Calculated properties

trigonal Cd3Mg3S5Se in P3m1 was studied in MACE-MPA-0 (machine-learned potential), where its average volume per atom equals 25.4 Å3/atom.
Within DFT (PBE), Zr2In3Al3 in P-4m2 (+1.5% uniaxial strain along [001]) is found to have an average volume per atom of 20.1 Å3/atom.
Within DFT (PBE), tetragonal K2PdH4 in I4/mmm is found to have an average volume per atom of 18.9 Å3/atom.
In experiments on AuSb2 (Fm-3m), the volume is 24.57 Å³/atom (diffraction). Within PBE+D3(BJ), cubic gold diantimonide (AuSb2) in Fm-3m is found to have an average volume per atom of 26.0 Å3/atom.
orthorhombic Ga3PSb2 in Imm2 was studied in DFT (PBEsol), where its average volume per atom equals 25.4 Å3/atom.
trigonal ordered Ga0.5Al0.5N in P3m1 (-1% biaxial strain in the (0001) plane) was studied in DFT (PBEsol), where its average volume per atom equals 10.8 Å3/atom.
rhombohedral PbGePAs in R3m was studied in DFT-LDA, where its average volume per atom equals 28.2 Å3/atom.
When TiO2 (P42/mnm) is measured, the volume is 10.39 Å³/atom (diffraction). orthorhombic titanium dioxide (TiO2) in Pnma was studied in DFT (PBE), where its average volume per atom equals 17.0 Å3/atom.
Within MACE-MPA-0+D3(BJ) (machine-learned potential), monoclinic ordered W0.5Mo0.5S2 in Pm is found to have an average volume per atom of 17.7 Å3/atom.
Within r2SCAN+rVV10, orthorhombic Y3BiO4Se2 in Amm2 is found to have an average volume per atom of 17.6 Å3/atom.
Within DFT (PBE), rhombohedral MnSnS3 in R3 is found to have an average volume per atom of 21.1 Å3/atom.
Within PET-OMat-S+D3(BJ) (machine-learned potential), monoclinic ordered Hf0.75Zr0.25S2 in C2/m (-1.5% biaxial strain in the (100) plane) is found to have an average volume per atom of 21.0 Å3/atom.
GaAl2N3 in P3m1 was studied in PET-OMAD-S (machine-learned potential), where its average volume per atom equals 10.8 Å3/atom.
Experiment gives unstrained Fe3Sn (P63/mmc) a volume of 13.98 Å³/atom (diffraction). Within DFT (PBE), D019 Fe3Sn (-0.5% biaxial strain in the (0001) plane) is found to have an average volume per atom of 13.8 Å3/atom.
Experiment gives CdS (F-43m) a volume of 24.81 Å³/atom (diffraction). Within rev-vdW-DF2, orthorhombic cadmium sulfide (CdS) in Cmcm is found to have an average volume per atom of 21.9 Å3/atom.
Within DFT (PBEsol), KBi2 in Fd-3m is found to have an average volume per atom of 36.1 Å3/atom.
Within DFT (PBE), rhombohedral Hf3N2 in R3m (+0.8% biaxial strain in the (10-10) plane) is found to have an average volume per atom of 14.1 Å3/atom.
Within DFT (PBEsol), hexagonal AlVN2H in P-6m2 (-1% biaxial strain in the (0001) plane) is found to have an average volume per atom of 8.6 Å3/atom.
Within DFT (PBE), tetragonal Pb2BiTaO6 in P4/mmm (at 12 GPa) is found to have an average volume per atom of 14.4 Å3/atom.
In experiments on unstrained AuSn (P63/mmc), the volume is 22.35 Å³/atom (diffraction). δ-AuSn in P63/mmc (+3% biaxial strain in the (10-10) plane) was studied in PET-OMat-S (machine-learned potential), where its average volume per atom equals 24.4 Å3/atom.
monoclinic ordered Sn0.3125Ge0.6875 in Pm (+0.8% biaxial strain in the (001) plane) was studied in GFN1-xTB (tight binding), where its average volume per atom equals 27.1 Å3/atom.
As measured, unstrained Ti3Ga (P63/mmc) has a volume of 16.54 Å³/atom (diffraction). Within r2SCAN+rVV10, D019 Ti3Ga (+1.5% uniaxial strain along [11-20]) is found to have an average volume per atom of 16.1 Å3/atom.
Within DFT (PBE), Sc3InN4 in Cmmm (-1.2% biaxial strain in the (001) plane) is found to have an average volume per atom of 11.7 Å3/atom.
rhombohedral Ta5Al2C3 in R-3m (at 16 GPa) was studied in r2SCAN meta-GGA, where its average volume per atom equals 12.8 Å3/atom.
Experiment gives LiBr (Fm-3m) at ambient pressure a volume of 20.81 Å³/atom (diffraction). B1 lithium bromide (at 5 GPa) was studied in DFT (PBEsol), where its average volume per atom equals 17.4 Å3/atom.
Within r2SCAN meta-GGA, Au5CoSn6 in P-3m1 is found to have an average volume per atom of 21.7 Å3/atom.
hexagonal RhCu in P-6m2 was studied in DFT (PBE), where its average volume per atom equals 13.3 Å3/atom.
Within PET-OMat-S+D3(BJ) (machine-learned potential), tetragonal ordered Sc0.8In0.2N in I4/m (+1% biaxial strain in the (001) plane) is found to have an average volume per atom of 11.7 Å3/atom.
Experimentally, unstrained ScN (Fm-3m) has a volume of 10.94 Å³/atom (diffraction). Within LAK, B1 scandium nitride (+1.2% biaxial strain in the (001) plane) is found to have an average volume per atom of 11.9 Å3/atom.
Within PET-MAD-S 1.6 (machine-learned potential), orthorhombic TiTaAl4 in Amm2 (-3% uniaxial strain along [010]) is found to have an average volume per atom of 15.5 Å3/atom.
trigonal HfMoN2 in P3m1 was studied in DFT (PBEsol), where its average volume per atom equals 10.7 Å3/atom.
Within WC, Li4CoZnIn2 in R3m (+1.6% biaxial strain in the (10-10) plane) is found to have an average volume per atom of 15.7 Å3/atom.